Crystal & Space group & System & Functional & Remark & Result & experiment \\
\hline
As1 O8 P1 Sc2 & I$\bar{4}$m2, #119 & +0.75% (001) biaxial strain & DFT (PBEsol) & - & calculated energy gap 4.05 eV & - \\
L12 Pt3Zn & Pm-3m & - & DFT (PBEsol) & - & volume per atom 14.5 Å³/atom & volume 14.75 Å³/atom (diffraction) \\
Ag1 Cu1 Hg1 I4 & P222, #16 & - & DFT (PBE) & doubtful & calculated energy gap 0.65 eV & - \\
Cd3Zn2S4Se & R3m & - & Stillinger-Weber (force field) & - & minimum optical phonon frequency ω$_{min}$ at the Γ point (imaginary modes negative) 48.60 cm-1 & - \\
Cu2 Ga1 In1 O4 & P2/m, #10 & [100] axis strained by -3%, remaining dimensions unchanged & r2SCAN meta-GGA & doubtful & directionally averaged hole effective mass (harmonic mean) 1.051 mₑ & - \\
Eu1 O4 Sr1 V1 & I4mm, #107 & uniaxial strain ε = -1% along [100] & DFT (PBEsol) & - & volume per atom 12.6 Å³/atom & - \\
Al1 As1 In2 Sb2 & P3m1, #156 & - & PBE+D3(BJ) & - & formation energy per atom -0.07 eV/atom & - \\
Ce1 Ir1 Si3 & I4mm, #107 & - & MACE-MPA-0 (machine-learned potential) & - & volume per atom 17.6 Å³/atom & - \\
W3Ag & R-3m & - & EAM (force field) & without LO-TO splitting & highest-frequency Γ mode without LO–TO splitting 228 cm-1 & - \\
ReRu4Ir3 & P3m1 & -2% biaxial strain in the (11-20) plane & MACE-MPA-0 (machine-learned potential) & - & strain energy 25.87 meV per atom; average in-plane normal stress (+ tensile, − compressive) -15.03 GPa & - \\
CuGaI4 & P2/m & at 3 GPa & r2SCAN+D3(BJ) & - & unit-cell edge length a 6.353 angstrom; lattice constant b 3.923 angstrom; lattice parameter c 6.757 angstrom; crystal density 6.319 g/cm3; mean NN distance 2.753 angstrom; distance from copper to the closest atom in its first coordination shell 2.768 angstrom & - \\
NbGe2 & Fddd & on the lattice of NbSi2 & AM05 & - & D(E$_{F}$) 0.398 states/eV per atom & - \\